Simulation summary

crystal; space group; system; method; remark; result; measured
hafnium vanadium oxide (HfV15O40); I4; -; r2SCAN+U; the magnetic order is undecided; "largest atomic moment 0.76 μB; magnetisation 0.02 T; lead of parallel spins over the best other order 0.0 meV per magnetic atom"; -
SnH6C2P2O6; R-3; -; r2SCAN+rVV10; -; volume 12.0 Å³ per atom; -
SbAsO4; P21/m; -; hybrid DFT (HSE06); -; calculated least direct gap 4.93 eV; -
hafnium oxide (Hf12O23); P1; (0 0 1) facet; DFT (r2SCAN); -; surface energy 1.38 J/m²; -
NaSc5Ir4Ag2; P4/mmm; -; DFT (r2SCAN); -; "shear modulus 45 GPa; Young's modulus 117 GPa"; -
molybdenum carbide (MoC); Fmmm; non-spin-polarized; DFT (r2SCAN); -; "density 8.34 g/cm³; cohesive energy 6.52 eV/atom; states at Fermi level 0.454 per eV per atom"; MoC (hexagonal close-packed): density 8.88 g/cm³ (theoretical density)
GaGeH3CO3; P-31c; -; G0W0 from r2SCAN; -; calculated band gap by G0W0 6.73 eV; -
lithium silver strontium fluoride (LiAg24Sr7F48); Cmm2; -; hybrid DFT (HSE06); -; volume 17.4 Å³ per atom; -
Zn2TaN3; Cmc21; -; r2SCAN+rVV10; -; "shear modulus 59 GPa; Young's modulus 159 GPa"; -
CsTi18Ga6C9O6; P-31m; -; DFT (r2SCAN); -; "density 4.85 g/cm³; energy above competing phases 46 meV/atom; cohesive energy 6.10 eV/atom; states at Fermi level 0.51 per eV per atom"; -
A15 Mo3Pt; Pm-3n; (310) surface; DFT (r2SCAN); -; work function 4.44 eV; -
Sn16OTe15; Im-3m; compare: mixture; DFT (LDA); -; "volume in LDA 29.31 Å³ per atom; formation energy in LDA -0.272 eV per atom"; -
Tl2CdGeTe4; I-42m; -; r2SCAN+rVV10; -; net moment 0.00 μB per atom; -
ZnAlON; R32; -; DFT (r2SCAN); -; volume 13.3 Å³ per atom; -
promethium zirconium oxide (Pm2Zr2O7); Ama2; -; a search for hops corrected in HSE06 (with a learned potential, which alone relaxed some or all structures); here with no correction for the supercell's size; migration barrier for interstitial Cu along the easiest path, by HSE06 1.43 eV; -
Ca5Ge2Te2; Cmce; -; DFT (r2SCAN); -; "shear modulus 31 GPa; Young's modulus 76 GPa"; -
lead copper ruthenium oxide (Pb3CuRu4O14); R-3m; -; DFT-PBEsol; -; volume 11.9 Å³ per atom; -
FeGeO3; P1; -; r2SCAN+U; -; net moment 0.00 μB per atom; -
lithium barium phosphide (LiBaP); P4/nmm; (0 0 1) facet; DFT (r2SCAN); -; ionization potential 1.92 eV; -
hcp Ag; P63/mmc; -; r2SCAN+rVV10; -; volume 17.0 Å³ per atom; volume 17.81 Å³/atom (diffraction)
CaZrIr4Al3 intermetallic; P4/mmm; -; DFT (r2SCAN); -; "density 10.51 g/cm³; cohesive energy 6.03 eV/atom; states at Fermi level 0.395 per eV per atom"; -
Pb3O2(OH)2; P-421c; gap: HSE06, wavelength: 589, thickness: 500; HSE06 (with r2SCAN's spin-orbit coupling added); -; "calculated band gap with spin-orbit coupling 3.48 eV; calculated excess of the least direct gap over the band gap with spin-orbit coupling 0.18 eV"; -
La2ScZrNi4; Pmm2; -; DFT (r2SCAN); -; energy of formation -0.32 eV per atom; -
Ti16Ga7C8Br; P-6m2; -; DFT (r2SCAN); -; bulk modulus 145 GPa; -